Simulation summary

Compound	Symmetry	System	Method	Remark	Highest-frequency Γ mode without LO–TO splitting [cm⁻¹]	lab value
MgCd3SeTe3	R3m, no. 160	-	PBEsol	without LO-TO splitting	249	-
VFeP	P63/mmc	-	r2SCAN	without LO-TO splitting	395	-
FeSi2	P4/mmm	+2% uniaxial strain along [001]	HSE06	without LO-TO splitting	544	-
Y2Ni2Te	P-6m2, no. 187	+2% isotropic strain within the (0001) plane	SevenNet-0 (machine-learned potential)	without LO-TO splitting	156	-
Mg4Se3O	P-43m, no. 215	using the Mg4Te3O cell parameters	r2SCAN	without LO-TO splitting	301	-
WC-type NbN	P-6m2	+4.5% shear strain between [11-20] and [1-100]	SevenNet-l3i5 (machine-learned potential)	without LO-TO splitting	542	-
BeCdGe2As4	I-4, no. 82	-	PET-OMAD-S (machine-learned potential)	without LO-TO splitting	487	-
ZnSnF6 (zinc hexafluorostannate)	P312, no. 149	-	PET-MAD-S 1.6 (machine-learned potential)	without LO-TO splitting	598	-
Mg2CdZnSe4	Cm	+0.8% biaxial strain in the (001) plane	PBEsol	without LO-TO splitting	290	-
RuCu2Al3	P-3m1, no. 164	-	PBEsol	without LO-TO splitting	331	-
MgTi5	P-6m2, no. 187	under 10 GPa	PBEsol	without LO-TO splitting	318	-
LaMgSi	I4_1md, no. 109	-	PET-OMAD-S (machine-learned potential)	without LO-TO splitting	385	-
Cr3Mo2WB6	C2	on the lattice of Ta3Mo2WB6	PBEsol	without LO-TO splitting	658	-
ScZrRhCu	F-43m, no. 216	under 3 GPa	HSE06	without LO-TO splitting	241	-
Pb3GeSSe3	Cm, no. 8	using the Pb3SnSSe3 cell parameters	HSE06	without LO-TO splitting	193	-
Mg2Sc2MoWO8	C2/m, no. 12	+1.5% strain along [010], no Poisson relaxation	PET-OMat-S (machine-learned potential)	not the ground state; doubtful: it relaxed to a cell whose proportions differ from the given one's by over 8%; without LO-TO splitting	577	-
MoCu2Au2	P-3m1, no. 164	using the MoPd2Au2 cell parameters	HSE06	without LO-TO splitting	206	-
tetragonal LiYO2	-	-	r2SCAN+D3(BJ)-ATM	without LO-TO splitting	513	-
BaSbO3	R-3, no. 148	-	BEEF-vdW	without LO-TO splitting	553	BaSbO3 (breathing-distorted cubic perovskite, Fm-3m): highest zone-centre phonon = 672 cm⁻¹ (powder, Raman scattering)
CaRh2TlSi	I4mm, no. 107	under 5 GPa	HSE06	without LO-TO splitting	399	-
La2Sc3P4As	Imm2, no. 44	(010) plane strained biaxially by +2.4%, remaining dimensions unchanged	PBEsol	without LO-TO splitting	314	-
MgY2N	P6_3/mmc, no. 194	-	PET-OMat-S (machine-learned potential)	without LO-TO splitting	375	-
Ag2GaInO4	P-3m1, no. 164	-	r2SCAN	without LO-TO splitting	669	-
Ge5Si3	Pm	-	MACE-MPA-0 (machine-learned potential)	without LO-TO splitting	333	-